Simulation summary

intermetallic Hf4Pt4ZnCd3 in P-1 was studied in DFT-r2SCAN, where its volume equals 18.2 Å³/atom.

Within PET-MAD-S 1.6 (machine-learned potential), Cd4HgS4Se in Imm2 is found to have a lowest optical phonon at the zone centre (negative if imaginary) of 20.76 cm⁻¹.

BaSrRu2Te2O12 in C2 was studied in DFT-HSE06, where its density equals 5.477 g/cm³, its mean distance to the nearest neighbour equals 2.012 Å, its lattice constant a equals 12.32 Å, its lattice constant b equals 9.073 Å, its lattice constant c equals 5.237 Å and its β of the conventional cell equals 115.1 °.

Hf replacing Nb in niobium chromium carbide Nb3Cr3C in Fd-3m (on 1 of 12 sublattice sites) was studied in DFT-PBEsol (remark: doubtful: the average over energy may be far from the value at the Fermi level itself, and can even change the other way), where its density of states within about 0.4 eV of the Fermi level equals 0.787 states/eV per atom.

Within HLE16, copper(II) metasilicate in Pmma (remark: not the ground state) is found to have a largest spin moment on one atom of 0.544 μB.

Within DFT-PBEsol, the (101) surface of Ti2WSi2 in P4/mbm (10.6 Å film) is found to have a density of states within about 0.2 eV of the Fermi level of 0.563 states/eV per atom.

The (110) surface of Al2NP in Pmc21 (12.0 Å film) was studied in HISS, where its theoretical band gap equals 2.77 eV.

Within r2SCAN+rVV10, intermetallic Sr2Zn7Al in P-4m2 is found to have a density of states within about 0.4 eV of the Fermi level of 0.434 states/eV per atom.

A neutral Ga vacancy (next to 2 As and 2 Sb) in In3Ga3AsSb5 in Cm (36-atom simulation cell) was studied in r2SCAN+SOC, where its density of states within about 0.4 eV of the Fermi level equals 0.278 states/eV per atom.

scandium orthotantalate in Cmmm was studied in mBJ, where its theoretical band gap equals 3.85 eV.

Within EAM (force field), the (001) surface of PtPd2Cu in Cmcm (5.7 Å film) is found to have a surface energy of 1.87 J/m2.

the lanthanum platinum antimonide LaPtSb in P6_3mc was studied in OFR2, where its density of states within about 0.4 eV of the Fermi level equals 0.338 states/eV per atom.

tritin tetraoxide in P2_1/c was studied in mBJ, where its electron effective mass equals 0.56 m_e.

A (11-20)-oriented slab of Sr2AsI (ca. 9 Å thick, in the ordered crystal's own setting, outermost As sites occupied by Sb) was studied in DFT-PBEsol, where its mean distance to the nearest neighbour equals 3.111 Å, its height between the outermost atoms equals 7.434 Å and its distance from a replaced site to the nearest atom of the rest of the film equals 3.149 Å.

BaSrGeAs2 in P2_1 was studied in PET-OMAD-S (machine-learned potential), where its shear modulus (Hill average) equals 21.52 GPa, its Young's modulus (Hill average) equals 54.07 GPa, its highest zone-centre vibration of the computed cell equals 268.3 cm⁻¹, its energy of mixing from Ba2GeAs2 and Sr2GeAs2 in the P21/c structure equals 7.134 meV/atom, its Poisson's ratio (Hill average) equals 0.256 and its longitudinal speed of sound in a polycrystal equals 3.568 km/s.

Within PBEsol+SOC, KCo2Se2 in I4/mmm is found to have a density of states within about 0.4 eV of the Fermi level of 0.853 states/eV per atom, a largest spin moment on one atom of 0.761 μB and a largest orbital moment on one atom, in size of 0.018 μB. As measured, it has an ordered moment of 0.6 μB (for Co, powder neutron diffraction).

Fe replacing Si in BaCa2MgSi2O8 in P-3 (on 1 of 6 sublattice sites) was studied in r2SCAN+rVV10 (remark: doubtful: it includes the strain energy of another functional's geometry), where its substitution energy equals 6.45 eV.

S replacing Cl in BaVO3Cl in Pnma (on 1 of 8 sublattice sites) was studied in DFT-HSE06 (remark: doubtful: two programs disagree under PBEsol), where its largest spin moment on one atom equals 0.777 μB.

CaTlSCl in R3m was studied in r2SCAN+rVV10, where its volume equals 27.5 Å³/atom.

the zirconium gallium silicide Zr4GaSi in I422 was studied in HISS, where its theoretical band gap equals 0.00 eV.

Within DFT-PBEsol, a neutral Si vacancy (site 6 of 7) in SnGe2Si7 in P1 (30-atom supercell, referenced to the pure elements) (remark: doubtful) is found to have a formation energy of 2.00 eV.

Within HSE06+D3(BJ), the lithium zinc chloride LiZnCl3 in Cmc2_1 is found to have a theoretical widest gap near the Fermi level of 5.894 eV and a theoretical gap between filled and empty levels of 5.894 eV.

A (11-20)-oriented slab of titanium tantalum zinc carbide TiTaZnC (ca. 9 Å thick, in the ordered crystal's own setting, outermost Ti sites occupied by Hf) was studied in MS-B86bl, where its theoretical band gap equals 0.00 eV.

Within DFT (LDA), a (110)-oriented intermetallic PuIn surface in P4/mmm (t_film = 11.0 Å) is found to have a work function of 4.05 eV.

The (11-20) surface plane of niobium ruthenium germanide NbRuGe in P-6m2 (t_film = 6.4 Å) was studied in HSE12 (remark: doubtful: it includes the strain energy of another functional's geometry), where its surface energy equals 2.56 J/m2.

Within PBEsol0, Ge replacing O (site 3 of 3) in barium tantalum oxide Ba5Ta4O15 in P-3m1 (on 1 of 15 sublattice sites) (remark: doubtful) is found to have a theoretical widest gap near the Fermi level of 1.240 eV, a net spin moment of the cell of 0.222 μB and a largest spin moment on one atom of 0.071 μB. In the lab, undoped Ba5Ta4O15 (P-3m1) shows a band gap of 3.98 eV (powder, UV-vis diffuse reflectance).

Within DFT-r2SCAN, a neutral native O interstitial in BaCrSeO6 in C2 (27-atom simulation cell) is found to have a largest shift of a host atom of 1.069 Å.

The (11-20) surface plane of yttrium gold silicide YAuSi in P-6m2 (t_film = 6.4 Å) was studied in r2SCAN+SOC, where its surface energy equals 1.56 J/m2.

The (100) surface of Ag2GeSSe2 in Cmc21 (6.1 Å film) was studied in DFT (LDA), where its ionization potential equals 5.68 eV.

Within SOGGA11, Hf replacing Mo in β-molybdenum diboride in R-3m (on 1 of 8 sublattice sites) is found to have a density of states within about 0.4 eV of the Fermi level of 0.271 states/eV per atom.

Within HSE03+SOC, a (110)-oriented intermetallic La3ZnIn2 surface in P4/mmm (t_film = 8.0 Å) is found to have a work function of 3.22 eV.

intermetallic MgLa2 in P4/mmm was studied in DFT-PBEsol, where its density of states within about 0.2 eV of the Fermi level equals 1.244 states/eV per atom.